Calculated properties

Compound & Symmetry & Case & lab value & Functional & Calculated smallest direct gap [eV] \\
\hline
greenockite (CdS) & - & - & band gap 2.58 eV (at 1.3 K) & B3PW91 & 2.514 \\
SeTe$_4$Zn$_5$ & Imm2 & - & - & r²SCAN0 & 2.995 \\
Ag$_4$GaIn$_3$O$_8$ & P$\bar{3}$m1 & - & - & MVS & 1.776 \\
KIrS2 & R-3m & - & - & HSE06 & 2.493 \\
AsB$_5$PSb$_3$ & R3m & +1.5% biaxial strain in the (10-10) plane & - & B3LYP & 2.179 \\
AgO$_3$Ta & C2/m & - & - & r2SCAN & 2.232 \\
RbSbZn & P6$_3$/mmc & - & - & TASK & 1.433 \\
orthorhombic LaO$_3$Y & - & - & - & GW (G0W0 from HSE06) & 6.993 \\